Calculated properties

We ran PBE+D3(BJ) on a sheet of Hf3SSe5 (Cm) (1 layer) and found that its ionization energy is 5.54 eV.
We ran HSE06@PBE on the (11-20) surface of GaAlPAs (No. 156) (5.9 Å film) and found that its ionization energy is 5.91 eV.
We ran PBEsol on the (010) surface of Li2TiO3 (No. 15) (8.6 Å film) and found that its ionization energy is 6.46 eV.
When the (110) surface of rocksalt SrO (No. 225) (5.4 Å film) is calculated with r2SCAN, the ionization energy is 2.90 eV.
When the (11-20) surface of InAl3P4 (No. 156) (4.0 Å film) is calculated with PBE, the ionization energy is 5.87 eV.
We ran r2SCAN+D3(BJ) on a two-dimensional (2D) nanosheet of WMoSSe3 (No. 31) (4 layers) (remark: doubtful) and found that its ionization energy is 4.38 eV.
We ran WC on a two-dimensional (2D) nanosheet of PbSnBr4 (No. 12) (1 layer) and found that its ionization energy is 6.59 eV.
When the (100) surface of HfTiO4 (No. 119) (7.8 Å film) is calculated with r2SCAN+rVV10, the ionization energy is 7.15 eV.
When a sheet of O1-NiO2 (P-3m1) (2 layers) is calculated with PBE+D3(BJ), the ionization energy is 8.02 eV.
When a two-dimensional (2D) nanosheet of α-GeSe (No. 62) (4 layers) is calculated with LDA, the ionization energy is 4.47 eV. Experimentally, GeSe (orthorhombic (GeS-type, Pnma)) has an ionisation energy of 5.47 eV (photoemission).
We ran r2SCAN on the (100) surface of matlockite-type SrFBr (No. 129) (8.3 Å film) and found that its ionization energy is 6.25 eV.
We ran r2SCAN+rVV10 on the (11-20) surface of wurtzite MgTe (6.8 Å film) and found that its ionization energy is 6.05 eV.
When the (110) surface of rutile TiO2 (No. 136) (9.7 Å film) is calculated with PBEsol+U, the ionization energy is 7.28 eV. Experiment gives it an ionisation energy of 8.2 eV ((110) face).
We ran PBE on the (010) surface of ScIn2AlN4 (No. 8) (6.8 Å film) and found that its ionization energy is 4.93 eV.
When the (11-20) surface of InBP2 (No. 156) (7.2 Å film) is calculated with PBEsol, the ionization energy is 4.84 eV.
We ran r2SCAN+rVV10 on the (11-20) surface of Mg2BeCd2Te5 (No. 160) (6.8 Å film) and found that its ionization energy is 5.75 eV.
We ran PBEsol on a two-dimensional (2D) nanosheet of rhombohedral BN (2 layers) (remark: doubtful) and found that its ionization energy is 5.80 eV.
We ran PBE+D3 on the (001) surface of AgP2 (No. 14) (7.2 Å film) and found that its ionization energy is 5.12 eV.
We ran HSE06 on the (110) surface of PbCl2-type YbH2 (4.4 Å film) (remark: 4f levels left out) and found that its ionization energy is 5.09 eV.
We ran HSE06@PBE on the (110) surface of zinc-blende GaAs (F-43m) (12.2 Å film) and found that its ionization energy is 5.27 eV. In experiments on the (110) surface of GaAs (F-43m), the ionisation energy is 5.47 eV ((110) face, 300 K, photoelectric threshold).
We ran PBEsol+D3(BJ) on a two-dimensional (2D) nanosheet of InGaSe2 (No. 164) (3 layers) (remark: doubtful) and found that its ionization energy is 5.57 eV.
When the (001) surface of InCl (No. 63) (6.7 Å film) is calculated with rSCAN, the ionization energy is 5.44 eV.
When the (100) surface of KLaTi2O6 (No. 121) (10.9 Å film) is calculated with PBEsol, the ionization energy is 6.20 eV.
We ran HSE06@PBE on the (100) surface of GeSiO4 (Pmn21) (4.2 Å film) and found that its ionization energy is 8.58 eV.